Simulation summary

mercury(II) phosphide [Pn-3m] was studied in PBE+D3, where its E_f equals 0.51 eV per atom.
Within HSE06 hybrid DFT, a 2D slab of ordered AlSe0.5S0.5 (biaxially strained in plane by +0.75%) is found to have a theoretical band gap of 2.84 eV.
ordered Ba0.5Sr0.5ZrSe3 [P-6m2] was studied in PET-OMat-S (machine-learned potential), where its E_f equals -1.53 eV per atom.
MgFeO2 [Pmmm] was studied in DFT-LDA, where its V/N equals 9.1 Å³/atom.
Within DFT-LDA, lanthanum yttrium oxide [P-3m1] ((0001)-plane biaxial strain: +3.6%) is found to have a perpendicular strain ε_⊥ along the (0001) normal of -5.268 %.
Within HSE06@PBE, ordered Mg0.2Zn0.8O [P3m1] is found to have a theoretical E_g^dir of 2.769 eV. When Mg0.2Zn0.8O (alloy, Fm-3m) is measured, the smallest direct gap is 4.73 eV (film, abstract says band gap).
Within vdW-DF-cx, HgBiS2 [P3m1] is found to have an average DOS within approximately ±0.2 eV of the Fermi level of 0.421 states/eV per atom and a mean Fermi velocity ⟨v_F⟩ of 4.303 10⁵ m/s.
Zn2SSe [Cm] (+5.4% shear strain between [001] and [010]) was studied in DFT-LDA, where its average electron effective mass equals 0.13 m_0.